Simulation summary

compound & symmetry & system & method & remark & result & measured \\
\hline
AuSbTe$_{2}$(11$\bar{2}$0) surface & No. 160 & 8.3 Å thin film & PET-MAD-S 1.6 (machine-learned potential) & - & surface energy 0.32 J/m² & - \\
Hg3Sb2S2Cl8 & C2/m & - & r²SCAN+D3(BJ) & doubtful & conduction-band effective mass 1.64 m₀ & - \\
WRuN(100) surface & No. 129 & 7.1 Å thin film & PBE+rVV10L & doubtful: it includes the strain energy of another functional's geometry & surface energy 3.06 J/m² & - \\
AuPdSn$_{2}$ & No. 164 & - & GGA-PBEsol & - & mean density of states in a window of roughly ±0.2 eV centred on E$_{F}$ 0.365 states/eV per atom; avg. Fermi velocity v$_{F}$ 9.279 10⁵ m/s & - \\
AuCu5 & - & (001) film, about 13 Å thick ({111} on the underlying cubic axes), with Mg for the outermost Cu & LDA & - & WF 3.77 eV & - \\
WMo2S3Se3 & Cm & As substituting for Se (next to 3 Mo), 1 in 9 & PBE+D3(BJ) & - & a 12.27 Å; cell parameter along the b axis 3.229 Å; lattice constant c 9.610 Å; average of the 3 shortest interatomic distances from the doping site 2.546 Å; relative change in volume per atom -1.102 % & - \\
Ga$_{4}$Al$_{4}$P$_{3}$N$_{5}$ & No. 121 & - & PET-OMat-S (machine-learned potential) & - & Hill shear modulus 68.22 GPa; Young's modulus (Voigt–Reuss–Hill average) 172.9 GPa; highest zone-center phonon frequency of the computed cell 593.8 cm⁻¹; enthalpy of mixing ΔH$_{mix}$ from the P$\bar{4}$m2 end members GaAlP$_{2}$ and GaAlN$_{2}$ 196.8 meV per atom & - \\
δ-TiH$_{2}$(110) surface & No. 225 & 14.1 Å thin film & GGA-PBE & - & theoretical E$_{gap}$ 0.00 eV & bulk TiH2 (Fm-3m): band gap = 0 eV (metallic, no gap) \\
TiO2 & P3121 & (10-11) surface, 7.8 Å film & GGA-PBE & - & CBM depth below vacuum 4.50 eV & TiO2 (phase not stated): electron affinity = 3.9 eV \\
CdAlGaS$_{4}$ & No. 82 & - & GGA-PBEsol & - & one-third of the trace of the high-frequency dielectric tensor 5.732; orientationally averaged refractive index in the long-wavelength limit 2.394; n$_{e}$ − n$_{o}$ -0.023 & - \\
ordered GaAs$_{0.5}$P$_{0.5}$(010) surface & No. 8 & 11.7 Å thin film & GGA-PBEsol & - & ionization energy 5.19 eV & - \\
RuCuAl & F-43m & - & r²SCAN & - & a 5.629 Å; calculated density 7.135 g cm⁻³; mean NN distance 2.437 Å; minimum interatomic distance 2.437 Å & - \\
Cd₂AsBr & R3m, #160 & - & PBE+D3(BJ) & doubtful & Hill shear modulus 4.20 GPa; Young's modulus (Voigt–Reuss–Hill average) 12.02 GPa; elastic constant C$_{11}$ 52.96 GPa; elastic constant C$_{12}$ 48.47 GPa; elastic constant C$_{13}$ 12.59 GPa; elastic constant C$_{33}$ 33.86 GPa & - \\
Co2SbAsS2 & P21 & (001) surface, 17.2 Å film & GGA-PBE & - & ionization energy 4.81 eV & - \\
LaB$_{5}$C & No. 99 & neutral C vacancy (V$_{C}$), 56-atom host supercell, chemical potentials taken from the elemental phases & r²SCAN & - & E$_{form}$ 0.36 eV & - \\
BAlN$_{2}$(11$\bar{2}$0) surface & No. 156 & 7.1 Å thin film & PBE+D3(BJ) & doubtful: it includes the strain energy of another functional's geometry & surface energy 1.49 J/m² & - \\